DFT results

Q: What does rev-vdW-DF2 give for CaMgSiO4 olivine?
A: The lattice parameter a is 11.100 Å, the cell length b is 6.381 Å and the c is 4.843 Å.
When CaMgSiO4 (Pnma) is measured, a = 11.105, b = 6.381, c = 4.821 Å (diffraction, on the paper's own axes).